First-principles data

hexagonal TiGe2C3 [P6_3mc], in the TiSi2C3 lattice | GLLB-SC | theoretical bandgap 1.68 eV
wurtzite ZnTe [P63mc], -1.5% uniaxial strain along [11-20] | Stillinger-Weber (force field) | mean atomic volume 28.2 A^3/atom; vs experimental value: unstrained ZnTe (P63mc): volume = 27.59 Å³/atom (diffraction)